Within PET-OMat-S+D3(BJ) (machine-learned potential), Li3ClI2 (Imm2) (+1.5% biaxial strain in the (001) plane) is found to have a mean atomic volume of 26.7 Å3/atom.
Within DFT-r2SCAN, PdBaO3 (P63mc) (uniaxially strained by -2.4% along [11-20]) is found to have a static εr of 14.7.
AuBO2 (Fmmm) was studied in N12, where its mean atomic volume equals 13.9 Å3/atom.
Within GFN1-xTB (tight binding), cubic titanium disulfide (Fd-3m) (+6.75% shear deformation between [110] and [001]) is found to have an E(ε) − E(0) of 6.769 meV atom⁻¹ and a shear component of the stress tensor of 1.695 GPa.
Cs2P2SO5 (Imm2) was studied in DFT-PBEsol, where its calculated Eg^dir equals 4.100 eV.
Within DFT-HSE06, Ba2Rb2AsSb (P4mm) is found to have a heat of formation of -0.83 eV atom⁻¹.
Within DFT-PBEsol, In8Ta3Hf (I4/mmm) (remark: doubtful) is found to have a mixing enthalpy with respect to P4/mmm HfIn2 and P4/mmm TaIn2 of -2.380 meV atom⁻¹.
Within DFT-r2SCAN, YInS2 (R-3m) (on the lattice of ScInS2) (remark: without LO-TO splitting) is found to have a top zone-centre optical mode of 292 1/cm.
Within PET-OMAD-S (machine-learned potential), Ruddlesden–Popper Ti3Sr4O10 ((001) biaxial strain, ε = -0.5%) is found to have an E(ε) − E(0) of 0.617 meV atom⁻¹ and an avg. in-plane stress (+ = tension) of -1.605 GPa.
Within DFT-PBEsol, Pt2MoWTa4 (Amm2) is found to have a K0 of 252 GPa.
Within DFT-r2SCAN, NbLi2AsO6 (R-3) is found to have a lowest zone-centre optic mode frequency (negative when imaginary) of 76.16 1/cm.
tin nitride (R-3m) was studied in DFT-r2SCAN, where its mh* (harmonic average over directions) equals 0.116 m₀.
half-Heusler RhTiSb was studied in vdW-DF (remark: without LO-TO splitting), where its top zone-centre optical mode equals 205 1/cm.
NbZrSi2Sb2 (P4mm) was studied in PET-OMat-S (machine-learned potential), where its mean atomic volume equals 19.5 Å3/atom.
Within DFT-PBEsol, Hf4Ti (R-3m) is found to have a density ρ of 12.37 g/cc, an average distance from each atom to its closest neighbor of 2.908 angstrom, a unit-cell parameter a of 4.869 angstrom and a ⟨dNN⟩ (Hf site, 8-fold coordination) of 2.996 angstrom.
CdSiGeO5 (C2/c) was studied in DD-RSH-CAM, where its calculated energy gap equals 5.61 eV.
Within PET-OMat-S+D3(BJ) (machine-learned potential), Ga3B2As4Sb (R3m) is found to have a heat of formation of 0.02 eV atom⁻¹.
Within GW (G₀W₀@PBE), LiMgSeI (R3m) is found to have a calculated Eg^dir of 4.713 eV.
SbNS2F6 (C2/m) was studied in PET-OMat-S+D3(BJ) (machine-learned potential) (remark: without LO-TO splitting), where its top zone-centre optical mode equals 1504 1/cm.
Within TM, InIr2Hf (Fm-3m) is found to have a mean atomic volume of 16.8 Å3/atom.
PdZr2Si2 (Immm) was studied in SevenNet-0 (machine-learned potential), where its mean atomic volume equals 17.2 Å3/atom.
Within DFT-r2SCAN, yttrium scandate (Imma) (10 GPa) is found to have a lowest zone-centre optic mode frequency (negative when imaginary) of -114.7 1/cm, a mean electronic dielectric constant ε∞ of 4.376 and a directionally averaged long-wavelength refractive index of 2.092.
Sn2Hf2Te5S3 (P1) was studied in BEEF-vdW (remark: doubtful: it includes the strain energy of another functional's geometry), where its heat of formation equals -0.63 eV atom⁻¹.
As measured, SnO2 (P42/mnm) has a volume of 11.92 Å³/atom (diffraction). tetragonal rutile tin dioxide was studied in MS2, where its mean atomic volume equals 12.1 Å3/atom.